Relaxed structures from a DFT study of Ni on Nb's site in Nb2O5 (C2/c)

They can include metastable forms and reference structures, such as a clean host or a free molecule. Learned potentials proposed many of the starting structures, and made any amorphous part.

A periodic cell (Nb19NiO50, charge -3, atomic moments summing to 2 μB), relaxed in r2SCAN with forces of up to 0.23 eV/Å left:
70
Lattice="6.3972 -7.3394 0.0298 -7.8231 -2.4465 5.3619 -4.9713 -7.3394 -5.4214" pbc="T T T"
Nb -0.552 -13.557 -4.08
O -5.288 -6.896 -4.068
Nb -3.545 -11.127 -4.026
Ni -3.476 -6.129 -3.908
O -1.706 -15.062 -3.408
O -1.751 -10.143 -3.413
O 2.139 -11.935 -2.891
O -4.281 -9.519 -2.897
O -7.085 -10.066 -2.553
O -0.675 -12.527 -2.524
O -0.699 -7.602 -2.51
O -3.233 -11.873 -2.047
O 3.155 -9.405 -2.009
O -3.224 -6.971 -2.004
O -6.049 -12.646 -1.385
Nb -1.489 -11.072 -1.399
Nb 2.088 -10.979 -1.392
O 0.312 -10.262 -1.39
Nb -7.805 -8.508 -1.4
Nb -4.221 -8.504 -1.395
O -6.026 -7.788 -1.366
Nb -1.461 -6.058 -1.378
O 0.353 -5.345 -1.355
Nb 2.134 -6.054 -1.322
Nb -4.357 -13.627 -1.226
O -8.825 -11.882 -0.756
O -2.397 -14.297 -0.699
O -2.453 -9.424 -0.706
O 3.96 -6.972 -0.676
O -2.46 -4.515 -0.708
O -4.961 -14.996 -0.234
O -4.975 -10.036 -0.195
O 1.436 -7.63 -0.202
O -4.982 -5.155 -0.195
O 1.426 -2.726 -0.13
O -7.811 -14.4 0.135
O -7.784 -9.487 0.134
O -1.419 -11.944 0.199
O -1.428 -7.045 0.16
O -1.427 -2.158 0.17
O -10.296 -10.18 0.593
O -3.952 -12.587 0.678
O -3.951 -7.67 0.691
O 2.432 -5.266 0.669
O -3.947 -2.795 0.684
O -6.787 -11.742 1.27
Nb -5.027 -11.052 1.316
Nb -8.645 -10.999 1.298
O -0.352 -9.31 1.336
Nb -2.148 -8.62 1.31
O -6.755 -6.881 1.331
Nb -8.569 -6.185 1.319
O -0.388 -4.436 1.305
Nb -2.172 -3.7 1.328
Nb 1.44 -8.559 1.376
Nb -4.995 -6.123 1.354
O -3.166 -10.138 1.986
O -9.517 -7.688 1.974
O -3.156 -5.251 1.992
O -5.68 -9.508 2.502
O 0.736 -7.062 2.493
O -5.662 -4.631 2.56
O -2.126 -7.601 2.837
O -8.532 -5.168 2.85
O -4.652 -6.988 3.366
O -4.646 -2.092 3.371
Nb -2.877 -10.982 4.013
O -1.095 -10.234 3.996
Nb -2.833 -6.056 4.031
Nb -5.712 -3.582 4.119

A periodic cell (Nb19NiO50, charge -1), relaxed in r2SCAN with forces of up to 0.18 eV/Å left:
70
Lattice="6.3972 -7.3394 0.0298 -7.8231 -2.4465 5.3619 -4.9713 -7.3394 -5.4214" pbc="T T T"
Nb -0.517 -13.544 -4.074
O -5.142 -6.801 -4.074
Nb -3.53 -11.127 -4.042
Ni -3.421 -6.081 -3.86
O -1.675 -15.054 -3.435
O -1.768 -10.141 -3.383
O 2.199 -12 -2.922
O -4.292 -9.547 -2.875
O -0.68 -12.527 -2.552
O -7.094 -10.074 -2.57
O -0.704 -7.6 -2.503
O -3.24 -6.93 -2.134
O -3.248 -11.94 -2.003
O 3.135 -9.424 -2.01
O -6.052 -12.678 -1.365
Nb -1.506 -11.054 -1.388
Nb 2.108 -10.991 -1.386
O 0.323 -10.315 -1.401
Nb -7.811 -8.522 -1.407
Nb -4.235 -8.508 -1.402
O -6.024 -7.791 -1.407
Nb -1.422 -6.05 -1.371
O 0.362 -5.328 -1.362
Nb 2.158 -6.056 -1.317
Nb -4.338 -13.611 -1.212
O -2.396 -14.312 -0.698
O -8.867 -11.856 -0.715
O -2.454 -9.425 -0.719
O 3.976 -6.97 -0.665
O -2.461 -4.528 -0.721
O -4.987 -10.028 -0.209
O 1.427 -7.604 -0.183
O -4.987 -5.169 -0.207
O -4.941 -15.009 -0.104
O 1.425 -2.709 -0.112
O -7.812 -14.395 0.129
O -7.8 -9.489 0.133
O -1.461 -7.055 0.141
O -1.434 -11.957 0.208
O -1.429 -2.157 0.171
O -3.96 -2.815 0.617
O -3.958 -12.576 0.694
O -10.367 -10.073 0.666
O -3.955 -7.669 0.659
O 2.474 -5.264 0.69
O -6.809 -11.724 1.295
Nb -8.646 -10.994 1.308
Nb -5.028 -11.037 1.307
O -0.35 -9.289 1.323
Nb -2.152 -8.616 1.33
O -6.763 -6.884 1.334
Nb -8.554 -6.17 1.293
Nb -4.983 -6.133 1.342
O -0.374 -4.455 1.306
Nb -2.149 -3.712 1.316
Nb 1.455 -8.572 1.364
O -9.59 -7.733 1.927
O -3.172 -10.144 1.981
O -3.178 -5.239 1.997
O -5.667 -9.504 2.512
O 0.724 -7.111 2.558
O -5.692 -4.617 2.554
O -2.14 -7.589 2.842
O -8.556 -5.204 2.848
O -4.654 -6.975 3.365
O -4.64 -2.104 3.359
Nb -2.885 -10.989 4.007
O -1.108 -10.238 3.99
Nb -2.86 -6.037 4.034
Nb -5.722 -3.582 4.084

A periodic cell (Nb19NiO50, charge -1, atomic moments summing to 1.8 μB), relaxed in r2SCAN with forces of up to 0.23 eV/Å left:
70
Lattice="6.3972 -7.3394 0.0298 -7.8231 -2.4465 5.3619 -4.9713 -7.3394 -5.4214" pbc="T T T"
Nb -0.544 -13.557 -4.052
Nb -3.528 -11.094 -4.082
O -5.189 -6.806 -4.054
Ni -3.464 -6.065 -3.864
O -1.699 -15.049 -3.405
O -1.766 -10.163 -3.387
O 2.124 -11.891 -2.886
O -4.283 -9.536 -2.895
O -0.704 -12.505 -2.527
O -7.09 -10.086 -2.544
O -0.714 -7.602 -2.523
O -3.257 -6.923 -2.131
O -3.263 -11.908 -2.015
O 3.157 -9.393 -2.003
Nb -1.411 -10.996 -1.385
Nb 2.136 -10.966 -1.364
Nb -7.799 -8.544 -1.404
Nb -4.236 -8.501 -1.411
O -6.034 -7.783 -1.402
Nb -1.443 -6.061 -1.395
O 0.349 -5.34 -1.371
Nb -4.232 -13.433 -1.322
O -6.025 -12.752 -1.32
O 0.336 -10.229 -1.335
Nb 2.139 -6.064 -1.315
O -8.832 -11.897 -0.755
O -2.484 -14.36 -0.682
O -2.456 -9.419 -0.741
O 3.971 -6.969 -0.651
O -2.458 -4.516 -0.71
O -4.977 -10.034 -0.213
O 1.428 -7.603 -0.169
O -4.99 -5.15 -0.198
O 1.412 -2.745 -0.176
O -4.952 -15.087 -0.077
O -7.785 -9.498 0.137
O -1.455 -7.054 0.126
O -7.806 -14.414 0.152
O -1.455 -11.974 0.169
O -1.421 -2.16 0.179
O -10.305 -10.199 0.582
O -3.951 -7.67 0.65
O -3.969 -12.594 0.686
O 2.463 -5.262 0.696
O -3.941 -2.796 0.684
O -6.795 -11.738 1.274
Nb -8.649 -11.005 1.288
Nb -5.035 -11.042 1.31
O -0.356 -9.298 1.324
Nb -2.163 -8.615 1.319
O -6.771 -6.882 1.31
Nb -8.567 -6.166 1.313
Nb -4.998 -6.125 1.34
O -0.366 -4.455 1.336
Nb -2.143 -3.727 1.331
Nb 1.443 -8.594 1.367
O -9.606 -7.706 1.93
O -3.167 -10.139 1.978
O -3.148 -5.26 1.989
O -5.68 -9.51 2.514
O -5.664 -4.633 2.543
O 0.707 -7.102 2.572
O -2.13 -7.609 2.843
O -8.544 -5.189 2.852
O -4.65 -6.996 3.365
O -4.646 -2.089 3.362
Nb -2.88 -10.979 4.025
O -1.095 -10.24 3.989
Nb -2.864 -6.086 4.04
Nb -5.711 -3.573 4.085

A periodic cell (Nb19NiO50, charge -1, atomic moments summing to 3.7 μB), relaxed in r2SCAN with forces of up to 0.12 eV/Å left:
70
Lattice="6.3972 -7.3394 0.0298 -7.8231 -2.4465 5.3619 -4.9713 -7.3394 -5.4214" pbc="T T T"
Nb -0.579 -13.56 -4.051
Nb -3.53 -11.063 -4.102
O -5.274 -6.886 -4.039
Ni -3.496 -6.107 -3.967
O -1.731 -15.047 -3.394
O -1.759 -10.151 -3.399
O 2.136 -11.964 -2.887
O -4.277 -9.523 -2.909
O -0.708 -12.498 -2.524
O -7.099 -10.07 -2.543
O -0.7 -7.618 -2.509
O -3.228 -6.967 -2.057
O -3.251 -11.866 -2.048
O 3.166 -9.423 -2.012
Nb -4.208 -13.364 -1.378
Nb -1.381 -10.974 -1.387
Nb 2.159 -11.001 -1.381
Nb -7.796 -8.526 -1.402
Nb -4.223 -8.502 -1.409
O -6.035 -7.785 -1.375
Nb -1.444 -6.076 -1.38
O 0.353 -5.346 -1.352
O -6.026 -12.738 -1.339
O 0.373 -10.23 -1.339
Nb 2.136 -6.062 -1.317
O -2.497 -14.341 -0.69
O -8.843 -11.89 -0.75
O -2.45 -9.422 -0.731
O 3.953 -6.977 -0.655
O -2.45 -4.523 -0.697
O -4.97 -10.053 -0.21
O 1.423 -7.606 -0.164
O -4.979 -5.163 -0.203
O 1.399 -2.731 -0.204
O -4.929 -15.019 -0.071
O -7.794 -14.426 0.147
O -1.467 -11.964 0.15
O -7.801 -9.487 0.14
O -1.442 -7.059 0.156
O -1.426 -2.17 0.169
O -10.333 -10.178 0.601
O -3.991 -12.63 0.67
O -3.953 -7.683 0.672
O 2.447 -5.246 0.685
O -3.942 -2.805 0.681
O -6.801 -11.738 1.272
Nb -8.646 -10.99 1.29
Nb -5.036 -11.046 1.315
O -0.359 -9.315 1.334
Nb -2.162 -8.615 1.328
O -6.762 -6.874 1.308
Nb -8.565 -6.177 1.323
Nb -4.987 -6.135 1.34
O -0.361 -4.444 1.347
Nb -2.14 -3.723 1.338
Nb 1.44 -8.611 1.359
O -3.175 -10.146 1.981
O -9.54 -7.698 1.976
O -3.148 -5.257 1.995
O -5.689 -9.521 2.514
O -5.665 -4.62 2.529
O 0.693 -7.097 2.567
O -8.526 -5.156 2.839
O -2.135 -7.614 2.857
O -4.651 -6.99 3.369
O -4.658 -2.078 3.37
Nb -2.872 -10.974 4.024
O -1.092 -10.211 4.01
Nb -2.862 -6.081 4.045
Nb -5.71 -3.575 4.067

A periodic cell (Nb19NiO50, charge +1), relaxed in r2SCAN with forces of up to 0.70 eV/Å left:
70
Lattice="6.3972 -7.3394 0.0298 -7.8231 -2.4465 5.3619 -4.9713 -7.3394 -5.4214" pbc="T T T"
O 1.381 -13.978 -4.483
Nb -0.766 -13.403 -4.079
Nb -3.551 -10.971 -4.08
Ni -3.359 -6.21 -3.71
O -1.684 -15.003 -3.431
O -1.724 -10.143 -3.361
O -4.249 -9.47 -2.908
O 2.227 -12.117 -2.838
O -0.674 -12.519 -2.509
O -7.099 -10.05 -2.539
O -0.653 -7.617 -2.46
O -3.214 -11.833 -2.077
O 3.153 -9.454 -2.037
O -3.172 -6.989 -1.982
O -6.021 -7.748 -1.459
Nb -4.159 -13.299 -1.412
Nb 2.199 -11.042 -1.358
Nb -7.799 -8.529 -1.398
Nb 2.176 -6.092 -1.368
O -6.003 -12.77 -1.316
Nb -1.366 -10.909 -1.341
O 0.415 -10.271 -1.339
Nb -4.255 -8.517 -1.337
Nb -1.363 -6.082 -1.3
O 0.399 -5.321 -1.321
O -2.601 -14.401 -0.676
O -8.854 -11.815 -0.722
O -2.423 -9.413 -0.698
O 3.973 -6.967 -0.69
O -2.416 -4.527 -0.68
O -4.957 -10.082 -0.235
O 1.444 -7.589 -0.172
O -4.966 -5.173 -0.179
O 1.428 -2.672 -0.19
O -5.6 -15.564 0.113
O -1.505 -12.003 0.13
O -7.771 -9.462 0.149
O -7.875 -14.322 0.169
O -1.415 -7.05 0.23
O -1.406 -2.148 0.177
O -4.037 -12.704 0.65
O -3.928 -2.804 0.647
O -10.331 -10.095 0.725
O -3.948 -7.692 0.683
O 2.482 -5.236 0.741
O -6.789 -11.741 1.282
Nb -5.017 -11.09 1.306
Nb -8.614 -10.975 1.333
O -0.348 -9.314 1.321
Nb 1.433 -8.603 1.344
O -6.771 -6.882 1.29
Nb -8.579 -6.21 1.293
Nb -2.136 -3.701 1.338
Nb -2.156 -8.607 1.386
Nb -4.989 -6.143 1.362
O -0.338 -4.416 1.372
O -3.184 -10.166 1.963
O -9.566 -7.776 1.983
O -3.145 -5.236 2.008
O -5.687 -9.513 2.464
O -5.663 -4.595 2.53
O 0.722 -7.092 2.571
O -8.574 -5.216 2.815
O -2.15 -7.617 2.911
O -4.632 -2.056 3.347
O -4.652 -6.966 3.378
O -1.104 -10.279 3.913
Nb -2.881 -10.997 4.002
Nb -2.862 -6.015 4.044
Nb -5.696 -3.544 4.037

A periodic cell (Nb19NiO50, charge +1, atomic moments summing to 1.9 μB), relaxed in r2SCAN with forces of up to 0.83 eV/Å left:
70
Lattice="6.3972 -7.3394 0.0298 -7.8231 -2.4465 5.3619 -4.9713 -7.3394 -5.4214" pbc="T T T"
O 1.216 -14.067 -4.405
Nb -0.924 -13.368 -4.104
Nb -3.591 -10.9 -4.074
Ni -3.342 -6.303 -3.626
O -1.695 -15.009 -3.425
O -1.73 -10.136 -3.38
O -4.262 -9.411 -2.93
O 2.202 -12.136 -2.82
O -0.7 -12.515 -2.525
O -7.091 -10.043 -2.532
O -0.629 -7.613 -2.463
O -3.222 -11.797 -2.088
O 3.168 -9.447 -2.062
O -3.126 -7 -1.955
Nb -4.122 -13.278 -1.42
Nb 2.212 -11.047 -1.374
Nb -7.794 -8.529 -1.396
O -6.013 -7.745 -1.436
Nb 2.176 -6.104 -1.412
O -5.982 -12.81 -1.292
Nb -1.346 -10.9 -1.347
O 0.432 -10.255 -1.349
Nb -4.261 -8.529 -1.3
Nb -1.334 -6.06 -1.299
O 0.422 -5.307 -1.316
O -2.59 -14.396 -0.672
O -8.835 -11.836 -0.746
O -2.415 -9.404 -0.706
O 3.943 -6.965 -0.715
O -2.402 -4.508 -0.678
O -4.941 -10.097 -0.255
O 1.443 -7.589 -0.184
O -4.955 -5.162 -0.187
O 1.41 -2.694 -0.231
O -1.487 -11.99 0.106
O -7.766 -9.464 0.148
O -7.876 -14.344 0.16
O -1.397 -7.042 0.23
O -1.408 -2.12 0.171
O -5.768 -15.702 0.297
O -4.023 -12.714 0.649
O -10.312 -10.15 0.683
O -3.936 -7.689 0.669
O 2.403 -5.218 0.725
O -3.924 -2.789 0.664
O -6.777 -11.756 1.264
Nb -5.015 -11.111 1.306
Nb -8.613 -10.97 1.331
O -0.349 -9.33 1.312
Nb 1.418 -8.602 1.337
O -6.747 -6.875 1.283
Nb -8.567 -6.21 1.318
Nb -2.154 -3.686 1.336
Nb -2.151 -8.603 1.368
Nb -4.987 -6.132 1.352
O -0.348 -4.391 1.383
O -3.179 -10.153 1.954
O -9.473 -7.727 2.028
O -3.128 -5.234 2.006
O -5.702 -9.515 2.417
O -5.652 -4.593 2.505
O 0.729 -7.095 2.579
O -8.534 -5.163 2.818
O -2.136 -7.625 2.903
O -4.644 -6.974 3.362
O -4.633 -2.053 3.354
Nb -2.857 -10.98 3.988
O -1.07 -10.245 3.959
Nb -2.848 -6.034 4.03
Nb -5.662 -3.565 4.031

A periodic cell (Nb19NiO50, charge +3), relaxed in r2SCAN with forces of up to 0.82 eV/Å left:
70
Lattice="6.3972 -7.3394 0.0298 -7.8231 -2.4465 5.3619 -4.9713 -7.3394 -5.4214" pbc="T T T"
Nb -0.519 -13.602 -4.051
Nb -3.457 -11.03 -4.135
O -5.163 -6.984 -3.99
Ni -3.434 -6.326 -3.799
O 2.171 -11.999 -3.638
O -1.726 -15.018 -3.359
O -1.741 -10.145 -3.405
O -4.273 -9.539 -2.931
O -0.634 -12.476 -2.596
O -7.093 -10.072 -2.509
O -0.697 -7.624 -2.489
O -3.188 -11.845 -2.08
O -3.254 -6.965 -2.071
O 3.145 -9.503 -2.043
Nb -1.344 -10.971 -1.372
O 0.449 -10.273 -1.421
Nb -4.271 -8.57 -1.407
Nb -7.828 -8.526 -1.393
O -6.06 -7.806 -1.368
Nb -1.402 -6.08 -1.358
Nb -4.185 -13.201 -1.304
O -6.046 -12.718 -1.322
Nb 2.17 -6.062 -1.323
O 0.374 -5.343 -1.342
Nb 2.22 -10.775 -0.93
O -2.627 -14.389 -0.665
O -8.883 -11.898 -0.732
O -2.439 -9.457 -0.741
O 3.958 -7.037 -0.654
O -2.466 -4.531 -0.693
O -4.963 -5.202 -0.321
O -4.979 -10.087 -0.233
O 1.395 -2.705 -0.234
O 1.419 -7.559 -0.118
O -7.793 -14.513 0.055
O -1.443 -12.031 0.111
O -7.85 -9.494 0.165
O -1.446 -7.073 0.159
O -1.452 -2.224 0.164
O -5.383 -14.716 0.451
O -3.951 -7.704 0.633
O -3.949 -12.583 0.652
O -10.375 -10.124 0.654
O 2.547 -5.223 0.666
O -3.99 -2.749 0.748
O -6.777 -11.78 1.277
Nb -8.55 -11.008 1.314
Nb -5.024 -11.012 1.345
O -0.354 -9.329 1.315
Nb -2.158 -8.634 1.316
O -6.768 -6.891 1.272
Nb -8.565 -6.223 1.295
Nb -4.979 -6.161 1.259
O -0.274 -4.489 1.415
Nb -2.004 -3.741 1.392
Nb 1.328 -8.398 1.5
O -3.179 -10.169 2.005
O -9.648 -7.784 1.964
O -3.152 -5.235 1.967
O -5.68 -4.618 2.443
O -5.7 -9.534 2.513
O 0.603 -7.065 2.675
O -2.137 -7.601 2.825
O -8.557 -5.214 2.814
O -4.657 -6.986 3.308
O -4.66 -2.087 3.361
Nb -2.822 -10.995 4.009
O -1.083 -10.226 4.012
Nb -2.874 -6.067 3.967
Nb -5.692 -3.622 3.977

A periodic cell (Nb19NiO50, charge -2, atomic moments summing to 1 μB), relaxed in r2SCAN with forces of up to 0.28 eV/Å left:
70
Lattice="6.3972 -7.3394 0.0298 -7.8231 -2.4465 5.3619 -4.9713 -7.3394 -5.4214" pbc="T T T"
Nb -0.522 -13.545 -4.074
O -5.164 -6.8 -4.068
Nb -3.535 -11.138 -4.034
Ni -3.456 -6.074 -3.867
O -1.673 -15.051 -3.425
O -1.762 -10.152 -3.393
O 2.117 -11.894 -2.886
O -4.286 -9.533 -2.888
O -7.081 -10.075 -2.56
O -0.677 -12.527 -2.541
O -0.71 -7.594 -2.52
O -3.255 -6.927 -2.106
O -3.25 -11.919 -2.021
O 3.145 -9.393 -2.006
O -6.043 -12.67 -1.372
Nb -1.508 -11.065 -1.391
Nb 2.082 -10.953 -1.365
O 0.291 -10.268 -1.374
Nb -7.805 -8.526 -1.405
Nb -4.23 -8.504 -1.403
O -6.023 -7.785 -1.397
Nb -1.454 -6.051 -1.385
O 0.349 -5.342 -1.37
Nb 2.144 -6.057 -1.316
Nb -4.348 -13.629 -1.202
O -2.397 -14.313 -0.699
O -8.828 -11.885 -0.75
O -2.455 -9.422 -0.722
O 3.979 -6.97 -0.666
O -2.466 -4.516 -0.717
O -4.978 -10.025 -0.202
O 1.435 -7.614 -0.186
O -4.993 -5.146 -0.189
O -4.951 -15.014 -0.127
O 1.43 -2.741 -0.124
O -7.806 -14.401 0.132
O -7.782 -9.491 0.133
O -1.45 -7.049 0.134
O -1.435 -11.965 0.206
O -1.419 -2.156 0.171
O -10.303 -10.176 0.596
O -3.956 -12.581 0.685
O -3.95 -7.662 0.664
O 2.468 -5.273 0.687
O -3.944 -2.791 0.682
O -6.789 -11.735 1.273
Nb -8.65 -11.008 1.298
Nb -5.03 -11.042 1.311
O -0.35 -9.293 1.329
Nb -2.152 -8.618 1.314
O -6.767 -6.893 1.329
Nb -8.565 -6.184 1.301
O -0.377 -4.452 1.306
Nb -2.158 -3.711 1.322
Nb 1.45 -8.563 1.38
Nb -4.996 -6.126 1.351
O -9.614 -7.716 1.919
O -3.159 -10.14 1.98
O -3.159 -5.252 1.99
O -5.671 -9.503 2.509
O 0.729 -7.091 2.542
O -5.671 -4.638 2.558
O -2.125 -7.602 2.834
O -8.551 -5.203 2.847
O -4.65 -6.991 3.366
O -4.639 -2.1 3.368
Nb -2.88 -10.987 4.01
O -1.093 -10.248 3.991
Nb -2.842 -6.057 4.026
Nb -5.709 -3.593 4.108

A periodic cell (Nb19NiO50, charge -2, atomic moments summing to 2.9 μB), relaxed in r2SCAN with forces of up to 0.31 eV/Å left:
70
Lattice="6.3972 -7.3394 0.0298 -7.8231 -2.4465 5.3619 -4.9713 -7.3394 -5.4214" pbc="T T T"
Nb -0.568 -13.561 -4.057
Nb -3.537 -11.105 -4.056
O -5.261 -6.866 -4.063
Ni -3.496 -6.075 -3.975
O -1.713 -15.063 -3.407
O -1.76 -10.153 -3.401
O 2.14 -11.934 -2.906
O -4.275 -9.536 -2.889
O -0.693 -12.521 -2.524
O -7.094 -10.076 -2.548
O -0.701 -7.611 -2.51
O -3.243 -11.903 -2.014
O 3.154 -9.412 -2.005
O -3.227 -6.968 -2.043
O -6.036 -12.7 -1.362
Nb -1.455 -11.027 -1.378
Nb 2.115 -10.988 -1.392
O 0.331 -10.26 -1.374
Nb -7.805 -8.526 -1.4
Nb -4.228 -8.494 -1.403
O -6.035 -7.785 -1.387
Nb -1.457 -6.067 -1.382
Nb -4.29 -13.513 -1.313
Nb 2.133 -6.063 -1.319
O 0.351 -5.35 -1.346
O -2.433 -14.317 -0.694
O -8.835 -11.888 -0.749
O -2.453 -9.426 -0.713
O 3.957 -6.974 -0.664
O -2.458 -4.521 -0.706
O -4.886 -15.006 -0.196
O -4.978 -10.031 -0.201
O 1.431 -7.63 -0.196
O -4.979 -5.159 -0.201
O 1.415 -2.736 -0.152
O -7.802 -14.412 0.146
O -7.795 -9.491 0.138
O -1.417 -11.954 0.188
O -1.44 -7.053 0.157
O -1.429 -2.163 0.175
O -10.315 -10.18 0.595
O -3.947 -12.574 0.683
O -3.954 -7.672 0.682
O 2.448 -5.265 0.685
O -3.947 -2.805 0.677
O -6.794 -11.737 1.272
Nb -8.648 -11.003 1.298
Nb -5.028 -11.046 1.311
O -0.357 -9.308 1.339
Nb -2.159 -8.611 1.324
O -6.761 -6.874 1.326
Nb -8.573 -6.175 1.325
Nb -4.996 -6.123 1.35
O -0.377 -4.444 1.328
Nb -2.159 -3.716 1.331
Nb 1.44 -8.59 1.36
O -3.173 -10.134 1.99
O -9.535 -7.69 1.976
O -3.154 -5.255 1.995
O -5.683 -9.507 2.507
O 0.726 -7.056 2.493
O -5.663 -4.628 2.557
O -2.127 -7.606 2.853
O -8.529 -5.163 2.851
O -4.649 -6.988 3.372
O -4.654 -2.084 3.363
Nb -2.881 -10.98 4.022
O -1.099 -10.229 4.007
Nb -2.861 -6.075 4.044
Nb -5.715 -3.57 4.104

A periodic cell (Nb19NiO50, atomic moments summing to 0.8 μB), relaxed in r2SCAN with forces of up to 0.20 eV/Å left:
70
Lattice="6.3972 -7.3394 0.0298 -7.8231 -2.4465 5.3619 -4.9713 -7.3394 -5.4214" pbc="T T T"
Nb -0.519 -13.536 -4.077
O -5.144 -6.803 -4.064
Nb -3.546 -11.138 -4.021
Ni -3.439 -6.06 -3.837
O -1.679 -15.052 -3.41
O -1.768 -10.117 -3.379
O 2.191 -11.994 -2.925
O -4.308 -9.538 -2.877
O -0.685 -12.512 -2.559
O -7.102 -10.078 -2.558
O -0.689 -7.604 -2.511
O -3.241 -6.93 -2.131
O -3.246 -11.92 -2.026
O 3.15 -9.431 -2.002
O -6.056 -12.684 -1.367
Nb -1.498 -11.05 -1.378
Nb 2.11 -10.982 -1.378
O 0.325 -10.306 -1.4
Nb -7.824 -8.513 -1.425
Nb -4.232 -8.508 -1.404
O -6.044 -7.813 -1.367
Nb -1.411 -6.049 -1.373
O 0.366 -5.322 -1.365
Nb 2.16 -6.058 -1.328
Nb -4.348 -13.611 -1.215
O -2.409 -14.314 -0.706
O -8.879 -11.848 -0.699
O -2.471 -9.43 -0.72
O 3.972 -6.97 -0.659
O -2.459 -4.533 -0.72
O -5.003 -10.039 -0.212
O 1.426 -7.596 -0.182
O -4.983 -5.178 -0.223
O -4.951 -15.011 -0.091
O 1.443 -2.608 -0.051
O -7.815 -14.393 0.128
O -7.951 -9.509 0.146
O -1.453 -7.065 0.136
O -1.426 -11.964 0.204
O -1.421 -2.151 0.185
O -3.947 -7.686 0.648
O -3.957 -2.811 0.618
O -3.94 -12.581 0.678
O -10.388 -9.976 0.684
O 2.465 -5.24 0.682
O -6.749 -11.774 1.327
Nb -8.509 -11.078 1.344
Nb -4.959 -11.025 1.309
O -0.343 -9.306 1.318
Nb -2.129 -8.608 1.329
O -6.761 -6.902 1.319
Nb -8.54 -6.171 1.3
Nb -4.974 -6.166 1.311
O -0.379 -4.453 1.291
Nb -2.159 -3.707 1.318
Nb 1.45 -8.569 1.358
O -9.596 -7.727 1.935
O -3.167 -10.145 1.979
O -3.193 -5.237 1.993
O -5.67 -9.508 2.504
O -5.725 -4.642 2.503
O 0.719 -7.114 2.562
O -2.138 -7.585 2.841
O -8.547 -5.201 2.847
O -4.652 -2.118 3.349
O -4.656 -6.972 3.355
Nb -2.875 -10.988 4.021
O -1.102 -10.237 3.981
Nb -2.87 -6.036 4.029
Nb -5.727 -3.63 4.004

A periodic cell (Nb19NiO50, atomic moments summing to 2.7 μB), relaxed in r2SCAN with forces of up to 0.22 eV/Å left:
70
Lattice="6.3972 -7.3394 0.0298 -7.8231 -2.4465 5.3619 -4.9713 -7.3394 -5.4214" pbc="T T T"
Nb -0.546 -13.546 -4.052
Nb -3.516 -11.059 -4.1
O -5.155 -6.818 -4.068
Ni -3.456 -6.07 -3.926
O -1.696 -15.039 -3.414
O -1.75 -10.142 -3.385
O 2.171 -12.01 -2.887
O -4.268 -9.524 -2.905
O -0.692 -12.497 -2.542
O -7.108 -10.073 -2.549
O -0.7 -7.613 -2.5
O -3.231 -11.859 -2.055
O 3.151 -9.44 -2.008
O -3.218 -6.983 -1.991
Nb -4.228 -13.346 -1.415
O -6.041 -12.719 -1.363
Nb -1.393 -10.957 -1.38
Nb 2.161 -11.017 -1.365
Nb -7.796 -8.534 -1.419
Nb -4.237 -8.514 -1.398
O -6.042 -7.773 -1.399
O 0.349 -5.349 -1.366
O 0.378 -10.256 -1.336
Nb -1.447 -6.105 -1.343
Nb 2.132 -6.059 -1.307
O -2.54 -14.358 -0.7
O -8.862 -11.868 -0.733
O -2.443 -9.429 -0.715
O -2.444 -4.531 -0.694
O 3.972 -6.978 -0.649
O -4.977 -10.055 -0.206
O 1.43 -7.605 -0.169
O -4.98 -5.178 -0.198
O 1.414 -2.709 -0.191
O -4.916 -14.98 -0.096
O -7.775 -14.414 0.149
O -1.494 -11.993 0.144
O -7.807 -9.479 0.133
O -1.424 -7.057 0.198
O -1.42 -2.171 0.176
O -10.366 -10.114 0.632
O -4.018 -12.645 0.656
O -3.952 -7.694 0.691
O 2.485 -5.24 0.691
O -3.94 -2.817 0.654
O -6.817 -11.724 1.286
Nb -8.655 -10.97 1.291
Nb -5.048 -11.044 1.324
O -0.352 -9.315 1.33
Nb 1.443 -8.617 1.35
O -6.78 -6.887 1.301
Nb -8.574 -6.183 1.298
Nb -4.993 -6.153 1.345
O -0.347 -4.445 1.348
Nb -2.129 -3.734 1.333
Nb -2.163 -8.624 1.355
O -9.615 -7.745 1.931
O -3.178 -10.167 1.98
O -3.158 -5.255 1.997
O -5.677 -9.515 2.522
O 0.704 -7.081 2.534
O -5.682 -4.619 2.525
O -8.56 -5.198 2.828
O -2.142 -7.621 2.878
O -4.657 -6.976 3.375
O -4.663 -2.071 3.356
Nb -2.886 -10.983 4.024
O -1.106 -10.225 3.991
Nb -2.878 -6.066 4.045
Nb -5.721 -3.572 4.048
